Q: What does r2SCANh give for Mg7Hg8SnO16 (space group C2/m)?
A: The average volume per atom is 14 Å³ per atom.

Q: What does DD-RSH-CAM with spin-orbit coupling give for HfWO4 (space group P-1)?
A: The calculated difference between the lowest direct and fundamental band gaps (E_dir − Eg) in DD-RSH-CAM is 0.39 eV.

Q: What does the study of doping limits (r2SCAN, against HSE06's band edges) give for rhombohedral N6WZr3 (space group R3, rhombohedral)?
A: The p-type Fermi level limit above Ev is 1.48 eV, the EC − EF at the n-type doping limit is 1.02 eV and the larger of the doping-limit offsets EC − E_lim(n) and E_lim(p) − EV is 1.48 eV.

Q: What does scattering in proportion to the density of states in r2SCAN with spin-orbit coupling give for ZrSnTe4 (space group Cmc21) (temperature: 300, doping: 20)?
A: The n-type Seebeck coefficient S (n = 10²⁰ cm⁻³, T = 300 K, scattering rate ∝ DOS) is -57 μV/K and the S (p = 10²⁰ cm⁻³, T = 300 K, τ⁻¹ ∝ DOS) is 23 μV/K.

Task: estimate the r2SCAN+U+rVV10 result for monoclinic Cl12Mn5Sn (space group C2/m, monoclinic).
Answer: ρ_calc 3.16 g/cm^3 and E_hull (compound itself excluded from the hull) 27 meV/atom

Task: estimate the r2SCAN+rVV10 result for the orthorhombic Sc3Te (112) surface (space group Cmcm, orthorhombic).
Answer: work function Φ 3.3 eV

Q: What does r2SCAN give for the (110) surface of D022 TaNi3 (space group I4/mmm) (no spin)?
A: The surface energy σ is 3.0 J m-2.

Task: estimate the r2SCAN result for the cubic Bi8FeNi7Y8 (111) surface (space group F-43m, cubic).
Answer: surface energy σ 1.3 J m-2

Q: What does r2SCAN+rVV10 give for orthorhombic In2Se4Sr (space group Fddd, orthorhombic)?
A: The K0 is 36 GPa.

Task: estimate the r2SCAN result for the (111) surface of AgPtSbS2 (space group Cmc21).
Answer: surface energy σ 0.6 J m-2

Task: estimate the r2SCAN result for rhombohedral InScSe2 (space group R-3m, rhombohedral).
Answer: net spin moment 0.0 Bohr magnetons per atom

Task: estimate the r2SCAN+U+rVV10 result for AgFe2Cl6 (space group C2) (remark: the magnetic order is undecided).
Answer: largest atom-resolved magnetic moment 3.84 μB, saturation magnetic polarisation Js 0.05 T and ferromagnetic stabilization energy relative to the lowest competing magnetic order -18 meV per magnetic atom

Q: What does PBEsol give for tetragonal AcBi2Hg (space group P4/nmm, tetragonal)?
A: The net spin moment is 0.0 Bohr magnetons per atom.

Q: What does r2SCAN give for ZrNbO4F (space group P2221)?
A: The ρ_calc is 4.75 g/cm^3, the E_hull (compound itself excluded from the hull) is 37 meV/atom and the E_coh is 6.82 eV/atom.

Task: estimate the r2SCAN with spin-orbit coupling result for tetragonal Ga2SnTe (space group I-42d, tetragonal) (temperature: 300, doping: 20).
Answer: conductivity effective mass at an electron concentration of 10²⁰ cm⁻³ and 300 K 0.17 m_0, maximum n-type power factor at 300 K (τ = 10 fs) 6.5 μW/(cm K²), doping-optimised n-type power factor along the most favourable axis at 300 K for a 10 fs scattering time 7.1 μW/(cm K²), p-type conductivity mass at 300 K and a doping level of 10²⁰ cm⁻³ 0.43 m_0, (S²σ)_max for hole doping (CRTA, τ = 10 fs, T = 300 K) 4.4 μW/(cm K²) and best-axis power factor S²σ at optimal hole doping at 300 K for a relaxation time of 10 fs 4.7 μW/(cm K²)

Task: estimate the G0W0 with the Bethe-Salpeter equation (from r2SCAN) result for rock-salt CaSe (space group Fm-3m) (remark: estimated for the indirect exciton, with the direct one at 4.77 eV).
Answer: calculated optical gap E_opt from G_0W_0 plus the Bethe-Salpeter equation 3.74 eV
In experiments on it, the band gap is 3.85 eV.